Within r²SCAN, YSc2F9 (Cmmm) is found to have a calculated bandgap of 7.12 eV.

TiNb2N3 (P-3m1) was studied in GGA-PBEsol, where its N(E) within ~0.2 eV of E_F equals 0.427 states/eV per atom.

Within PET-OMat-S (machine-learned potential), RuCoNiSi6 (P3m1) ((0001)-plane biaxial strain: +1.5%, cell clamped out of plane) is found to have a strain energy per atom of 5.845 meV per atom and a mean biaxial stress (tension positive) of 4.501 GPa.

Within GGA-PBE, Cu2PbO2 (C2/c) ((001)-plane biaxial strain: -2.25%, cell clamped out of plane) is found to have an electron band mass of 0.39 m0.

Sr2TiNbO6 (P4/mmm) was studied in GGA-PBEsol, where its N(E) within ~0.2 eV of E_F equals 0.200 states/eV per atom.

Ti4CrMoN6 (C2/m) (+3.6% uniaxial strain along [100]) was studied in GGA-PBEsol, where its maximum first-shell Mo–neighbour separation r_max equals 2.203 Å and its mean ε_trans equals -1.000 %.

BYNO (Ba2YNbO6) (Fm-3m) (biaxially strained by +1% in the (111) plane) was studied in rev-vdW-DF2 (remark: doubtful: the result may have an error that comes from the set-up or the analysis), where its hole eff. mass (directional harmonic avg.) equals 1.419 m0.

PbAl2TiO6 (I-42m) was studied in LAK (remark: doubtful), where its electron band mass equals 1.63 m0.

vanadium oxyphosphate (VPO5) (C2/c) was studied in r²SCAN, where its calculated bandgap equals 1.49 eV.

Within r²SCAN, Y2Ga3N5 (I4/mmm) (lattice parameters set to Y2Sc3N5 values) (remark: without LO-TO splitting) is found to have a top zone-centre optical mode of 727 cm^-1.

InAl2GaP3Sb (P1) was studied in SevenNet-l3i5 (machine-learned potential), where its polycrystalline shear modulus in the Voigt-Reuss-Hill approximation equals 33.57 GPa, its polycrystalline Young's modulus (Hill) equals 85.21 GPa, its VRH Poisson's ratio equals 0.269, its calculated Vickers hardness (empirical relation) equals 5.069 GPa, its longitudinal sound velocity v_l (polycrystalline) equals 5.248 km s⁻¹ and its polycrystalline transverse sound velocity equals 2.950 km s⁻¹.

Within GGA-PBEsol, AgBi2 (P2_1/c) (lattice parameters set to AgSb2 values) is found to have a nearest-neighbor distance averaged over all atoms of 2.906 Å and an average distance from the Bi site to the atoms in its nearest-neighbour shell of 3.102 Å.

In the lab, CaAl2 (Fd-3m) shows a melting point of 1352 K. Within GGA-PBEsol, cubic Laves phase CaAl2 is found to have a N(E) within ~0.2 eV of E_F of 0.455 states/eV per atom and a melting temperature of 1414 K.

WSSe (R3m) (biaxially strained by -0.75% in the (0001) plane) was studied in SevenNet-l3i5+D3(BJ) (machine-learned potential), where its lowest zone-centre optic mode frequency (negative when imaginary) equals 164.9 cm^-1.

Within LAK, RuCoPdSi6 (I4mm) (+3.6% biaxial strain in the (110) plane) is found to have a calculated bandgap of 0.00 eV.

Within GGA-PBE, Hf10MnSn7 (P-31m) is found to have a formation enthalpy of -0.35 eV/atom.

Within revPBE+D3(BJ), an atomically thin sheet of Bi3SbTe6 (uniaxial strain of -2.4% parallel to the shortest primitive vector) is found to have a CBM depth below vacuum of 4.06 eV.

AlBAs2 (Pmma) was studied in LDA (remark: doubtful), where its N(E) within ~0.2 eV of E_F equals 0.057 states/eV per atom.

Within GGA-PBEsol, Sb10Te3 (R-3m) (biaxially strained by -3% in the (0001) plane) is found to have an out-of-plane strain normal to (0001) of 3.788 %.

GeSi2N4 (Cc) (biaxially strained by -1.5% in the (001) plane) was studied in LDA, where its calculated bandgap equals 3.54 eV.

When MgTiO3 (R-3) at ambient pressure is measured, the band gap is 3.7 eV (298 K). Within HSE03, geikielite (MgTiO3) (R-3) (at 5 GPa) is found to have a calculated E_g (direct) of 5.043 eV.

TiAl (P4/nmm) was studied in GGA-PBEsol, where its lowest zone-centre optic mode frequency (negative when imaginary) equals 105.0 cm^-1.

Within GGA-PBEsol, β-Fe2PO5 (uniaxial [110] strain of +1%, laterally clamped) is found to have a magnetization M of 0.00 μB/atom.

Fe2CoNi (Fm-3m) (at p = 3 GPa) was studied in GGA-PBEsol, where its mean atomic volume equals 11.0 A^3/atom.

Sr2NbAuO6 (Fm-3m) was studied in GGA-PBE, where its mean atomic volume equals 14.1 A^3/atom.

Th3Ge2 (P4/mbm) (biaxially strained by -1.5% in the (001) plane) was studied in r²SCAN, where its lowest zone-centre optic mode frequency (negative when imaginary) equals 63.35 cm^-1.

SrCaHf2O6 (I-42m) (biaxially strained by -1.2% in the (001) plane) was studied in PET-MAD-S 1.6 (machine-learned potential), where its mean atomic volume equals 13.0 A^3/atom.

Ag3Sb (P-6m2) was studied in vdW-DF2, where its N(E) within ~0.2 eV of E_F equals 0.388 states/eV per atom.

Within HSE06@PBE, MgCd2S3 (P6_3mc) is found to have a calculated bandgap of 2.50 eV.

antiperovskite Sc3InN was studied in r2SCAN+SOC, where its N(E) within ~0.2 eV of E_F equals 0.458 states/eV per atom.

Within SevenNet-l3i5 (machine-learned potential), NaMgNdHg (F-43m) (uniaxial [001] strain of -1%) (remark: not the ground state) is found to have a mean atomic volume of 27.1 A^3/atom.

MgCdSe2 (P3m1) was studied in GGA-PBEsol, where its lowest zone-centre optic mode frequency (negative when imaginary) equals 40.77 cm^-1.